{"compound": "ordered Ta0.5Nb1.5Se3", "space_group": "Pm", "system": "+1% biaxial strain in the (001) plane", "method": "PBEsol", "lattice parameter along the a axis [Å]": 6.572, "lattice parameter b [Å]": 3.406, "c [Å]": 9.068, "ρ [g/cm3]": 7.867, "mean nearest-neighbour (NN) spacing [Å]": 2.566, "shortest center-to-vertex distance in the Nb coordination polyhedron [Å]": 2.511}
{"compound": "Ti4AlN3", "space_group": "P6_3/mmc", "system": "+2% biaxial strain in the (0001) plane", "method": "PBEsol", "strain along the (0001) plane normal [%]": -1.113}
{"compound": "WP", "space_group": "I4_1md", "system": "on the lattice of TaP", "method": "PBEsol", "bulk modulus B [GPa]": 182}
{"compound": "cubic double perovskite Sr2GaSbO6", "system": "-1% biaxial strain in the (110) plane", "method": "HSE06@PBE", "computed bandgap [eV]": 2.96, "measured": "unstrained Sr2GaSbO6 (I4/m): band gap = 3.52 eV (powder, 295 K, diffuse reflectance)"}